First-principles data

1. rhombohedral InGaP₂ in R3m: r²SCAN (remark: without LO-TO splitting) highest-frequency Γ mode without LO–TO splitting 372 1/cm; vs observed: InGaP2 (alloy, F-43m): highest zone-centre phonon 372 cm⁻¹ (infrared transmission)